First-principles data

Compound & Symmetry & System & Method & Remark & Atomic volume [Å3/atom] & measured \\
\hline
Ga$_{3}$AlO$_{6}$ & R3, rhombohedral & - & DFT-r2SCAN & - & 9.3 & - \\
MgCu3O4 & P-43m & at 16 GPa & vdW-DF-cx & doubtful & 10.4 & - \\
HfSnSe4 & Cmmm & - & DFT-PBE & - & 27.5 & - \\
InGaPAs & P3m1, trigonal & - & DFT-PBE & - & 25.1 & - \\
Y2Sc3AlN6 & P3m1 & +1.5% biaxial strain in the (0001) plane & DFT (LDA) & - & 11.7 & - \\
HgZnNCl & P3m1, trigonal & - & PBE+D3(BJ) & - & 21.2 & - \\
Ba$_{2}$HfTiSe$_{6}$ & P$\bar{3}$m1, trigonal & ε_[0001] = +2%, uniaxial & DFT-PBEsol & - & 26.3 & - \\
AuAlMo$_{2}$O$_{8}$ & P2, monoclinic & - & PET-MAD-S 1.6 (machine-learned potential) & - & 11.2 & - \\
FeNi & Pm$\bar{3}$m, cubic & - & DFT-PBE & - & 11.6 & FeNi (P4/mmm): volume 11.49 Å³/atom (diffraction) \\
TaVO$_{5}$ & Pm, monoclinic & - & PET-OMat-S (machine-learned potential) & - & 13.0 & TaVO5 (Pnma): volume 16.19 Å³/atom (diffraction) \\
InGa$_{2}$AlO$_{6}$ & Cm, monoclinic & - & MACE-MPA-0+D3(BJ) (machine-learned potential) & - & 11.5 & - \\
BaAg$_{2}$Pb & R$\bar{3}$m, rhombohedral & ε_[0001] = -2%, uniaxial & DFT-PBEsol & - & 28.4 & - \\
Sc2AlBN4 & Cm & - & DFT-PBE & - & 11.4 & - \\
Y$_{3}$MnRh$_{5}$ & R$\bar{3}$, rhombohedral & - & DFT-PBE & - & 18.1 & - \\
PbSnSTe & Pmmn & +1.2% uniaxial strain along [001] & PET-OMat-S (machine-learned potential) & - & 30.2 & - \\
KMo$_{2}$AgC$_{2}$ & P$\bar{6}$m2, hexagonal & ε_[0001] = -1.5%, uniaxial & DFT-PBE & - & 15.6 & - \\
Zr$_{4}$SiGe$_{3}$ & Pmm2, orthorhombic & - & DFT-PBEsol & - & 20.6 & - \\
FeP$_{2}$S$_{4}$ & Pnma, orthorhombic & at 3 GPa & DFT-PBEsol & doubtful & 15.4 & - \\
Co$_{3}$Ni$_{5}$B$_{4}$ & Amm2, orthorhombic & at 6 GPa & MACE-MPA-0 (machine-learned potential) & - & 8.6 & - \\
Zr$_{2}$N & P4$_{2}$/mnm, tetragonal & ε_[001] = +3.6%, uniaxial & DFT-PBEsol & - & 16.0 & - \\
Zr$_{8}$Al$_{4}$CN$_{3}$ & P$\bar{3}$m1, trigonal & - & PET-OMat-S (machine-learned potential) & - & 16.8 & - \\
WMoS$_{4}$ & P$\bar{3}$m1, trigonal & (0001) in-plane biaxial strain of +1% & PBE+D3(BJ) & - & 17.7 & - \\
NiO & P4/nmm & - & rVV10 & - & 10.8 & NiO (Fm-3m): volume 9.08 Å³/atom (diffraction) \\
BaCdF$_{4}$ & R$\bar{3}$m, rhombohedral & - & revPBE+D3(BJ) & - & 17.2 & - \\